DFT results

At the DFT-PBE level, Rb$_{2}$Sc$_{2}$Bi$_{2}$S (I4/mmm) shows an a-axis length of 5.000 Å and a c-axis length of 19.01 Å.
At the DFT-PBEsol level, Ca at the Li position ($\mathrm{Ca_{Li}}$) in NaLiAg$_{2}$Cl$_{4}$ (Pmm2) (1 out of 4) shows an a-axis length of 3.889 Å, a cell parameter along the b axis of 5.392 Å, a c-axis length of 7.864 Å, an average distance from the impurity site to the 6 nearest atoms of 2.727 Å and a per-atom volume change ΔV/V$_{0}$ of 3.750 %.
At the DFT-PBEsol level, InAlPSb (11$\bar{2}$0) (P3m1) (6.4 Å thick) shows an average nearest-neighbour interatomic distance of 2.463 Å, a geometric slab thickness excluding atomic radii of 4.897 Å and a minimum atomic pair distance r$_{min}$ of 2.312 Å.
At the DFT-PBE level, Ga substituting for Si (site 1 of 2) in HfZrSi2O8 (I-4m2) (1 in 6) shows a substitution energy of 5.8 eV.
At the DFT-PBEsol level, P at the N position ($\mathrm{P_{N}}$) in δ-WN (1 out of 18) shows an a-axis length of 2.878 Å, a c-axis length of 2.890 Å, an average distance from the impurity site to the 6 nearest atoms of 2.327 Å and a per-atom volume change ΔV/V$_{0}$ of 2.573 %.
According to DFT-PBEsol, TiW$_{3}$ (Cmmm) has a computed band gap E$_{g}$ of 0.0 eV.
At the DFT-PBEsol level, the (110) surface of rock-salt ScN (Fm-3m) (6.3 Å film) shows an E$_{vac}$ − E$_{VBM}$ of 3.5 eV.
At the DFT (LDA) level, ordered Zr$_{0.5}$Ti$_{0.5}$Se$_{2}$ (P2/m) (remark: doubtful: it includes the strain energy of another functional's geometry) shows an E$_{f}$ of -1.2 eV per atom.
According to r²SCAN+D3(BJ)-ATM, H at the O position ($\mathrm{H_{O}}$) (3-fold site) in MgZnGe$_{2}$O$_{6}$ (R3) (1 out of 24) (remark: doubtful: it includes the strain energy of another functional's geometry) has a substitution energy of 6.2 eV.
According to DFT-PBE, a sheet of WSeTe (P63mc) (2 layers) (remark: doubtful) has an electron affinity (EA) of 3.1 eV.
According to DFT-r2SCAN, BN (110) (F$\bar{4}$3m) (3.8 Å thick) has an E$_{vac}$ − E$_{VBM}$ of 6.4 eV.
At the DFT (LDA) level, a film, in (010) orientation, of NbMn (thickness ≈ 11 Å, indexed as {110} in the underlying cubic cell) shows a density of states N(E) averaged over approximately E$_{F}$ ± 0.2 eV of 1.156 states/eV per atom, a spin polarization around the Fermi energy of 13.80 % and a maximum atom-resolved spin moment of 1.679 μB.
According to DFT (LDA), β-GaSe has a computed lowest direct band-gap energy E$_{dir}$ of 0.819 eV. As measured, it has a smallest direct gap of 1.97 eV (powder, diffuse reflectance).
According to DFT-r2SCAN, Cl at the O position ($\mathrm{Cl_{O}}$) (4-fold site) in Ba$_{2}$SrSn$_{3}$O$_{9}$ (P$\bar{3}$m1) (1 out of 18) has a substitution energy of 3.4 eV.
At the DFT-PBEsol level, BAlNP (Pmc2$_{1}$) shows an E$_{f}$ of -0.6 eV per atom.
According to DFT-PBE, fcc Hf (110) (14.0 Å thick) has a work function φ of 2.8 eV. In the lab, Hf (P63/mmc) shows a work function of 3.9 eV (commercially pure, 0.2-3% Zr).